Hf₆VSb₂ [P31m, trigonal]
functional: r²SCAN+SOC
DOS near E_F (about ±0.4 eV): 0.729 states/eV per atom

rutile WO₂ (101), 4.7 Å film
functional: HSE06
ionisation energy: 4.13 eV

CoSe₂ [C2/m, monoclinic]
functional: r²SCAN
enthalpy of formation: -0.32 eV/atom
expt.: CoSe2 (Pa-3): formation enthalpy -105.5 kJ/mol (298.15 K, selected mean of calorimetric and electrochemical cell values)

Ca8As5P [I-4]
functional: LDA
DOS near E_F (about ±0.4 eV): 0.666 states/eV per atom

wurtzite HgSe
functional: PBEsol
remark: doubtful: two programs disagree under PBEsol
cell volume per atom: 29.0 A^3/atom
expt.: HgSe (F-43m): volume 28.07 Å³/atom (diffraction)

BiSbOS₂ [Cmc2₁, orthorhombic]
functional: TASK
E_onset (α = 10 μm⁻¹): 2.815 eV
R(589 nm): 27.84 %
real refractive index (589 nm): 3.229
extinction coefficient κ (λ = 589 nm): 0.118
real refractive index (193 nm): 1.544
extinction coefficient κ (λ = 193 nm): 2.238

ZrAu (100) [P4/nmm, tetragonal], 12.3 Å film
functional: PBEsol
DOS near E_F (about ±0.2 eV): 0.723 states/eV per atom

PtNiO₂, film, in (112̄0) orientation,, about 7 Å thick (on the ordered crystal's own axes), with Hg for the outermost Ni
functional: r²SCAN
WF: 4.33 eV

MnAlF₅ [Cmcm, orthorhombic]
functional: r²SCAN+rVV10
largest on-site spin moment: 4.361 Bohr magnetons
expt.: MnAlF5 (phase not stated): ordered moment 4.05 μB (for Mn, 1.2 K)

Co₃Pt₄Ni₂, film, in (100) orientation,, about 8 Å thick (on the ordered crystal's own axes)
functional: PBEsol
magnetic moment per atom: 0.98 μB/atom

CoCuIn₃ (112̄0) [P3m1, trigonal], 6.6 Å film
functional: vdW-DF3-opt1
remark: doubtful
DOS near E_F (about ±0.2 eV): 0.648 states/eV per atom

AgSbS₂ [P2/c, monoclinic]
functional: HSE06
cell volume per atom: 22.4 A^3/atom
expt.: AgSbS2 (C2/c): volume 23.17 Å³/atom (diffraction)